Calculations on V_{Zr}⁰ (4-fold site) in Zr₃PbO₈ (I-42m) (supercell size: 24 atoms, reference: pure elements) with r²SCAN+rVV10 yield a formation energy of 17.07 eV.
Calculations on Pb2HgSnTe2Se2 (P2/m) with DFT (PBEsol) yield an E_f of -0.32 eV per atom.
Calculations on Laᵢ⁰ in La₈As₅S₃ (R-3m) (supercell size: 32 atoms, reference: pure elements) with PET-OMAD-S (machine-learned potential) yield a formation energy of 2.13 eV.
Calculations on SrMgPd (Pnma) with r²SCAN+D3(BJ)-ATM yield a mean density of states in a window of roughly ±0.4 eV centred on EF of 0.418 states/eV per atom.
Calculations on Sc₃FeC₄ (Immm) with DFT (r2SCAN) yield a unit-cell parameter a of 3.432 angstrom, a cell length b of 4.379 angstrom, a c-axis length of 11.90 angstrom, a mass per unit volume of 4.432 g/cm3, an average nearest-neighbour interatomic distance of 1.874 angstrom and a minimum atomic pair distance r_min of 1.460 angstrom. Experimentally, it has a = 3.369, b = 4.382, c = 12.096 Å (293 K, diffraction, on the paper's own axes).
With rev-vdW-DF2+U, we obtain for Cs6Fe2O5 (Cm) a maximum local spin moment of 3.562 Bohr magnetons.
Calculations on a (0 0 1)-oriented Ir₂Rh surface (Immm) (16.2 Å thick layer) with HISS yield a work function of 4.68 eV.
Calculations on Vac_{V}⁰ (next to 6 S) in ordered WVS₂.₅Se₁.₅ (P3m1) (36-atom supercell) with HSE06+D3(BJ) (remark: doubtful: the k-mesh, or the interpolation on it, may be too coarse) yield a spin polarization near the Fermi level of 26.68 % and a total spin magnetic moment of the cell of 3.572 Bohr magnetons.
Calculations on V_{Cr}⁰ in MgCr₂Te₄ (Fd-3m) (supercell size: 28 atoms, reference: pure elements) with DFT (r2SCAN) yield a formation energy of 3.09 eV.
Calculations on the (100) surface of Na2HgSnSe4 (I-4) (6.7 Å film) with DFT (PBEsol) yield a surface formation energy of 0.23 J/m2.
With DFT (PBEsol), we obtain for a (1 1 0)-oriented RuPtP surface (F-43m) (7.8 Å thick layer) a mean density of states in a window of roughly ±0.2 eV centred on EF of 0.543 states/eV per atom.
Calculations on a (1 0 0)-oriented Tl₄InBr₅ surface (I4/m) (20.7 Å thick layer) with hybrid DFT (HSE06) yield a surface formation energy of 0.07 J/m2.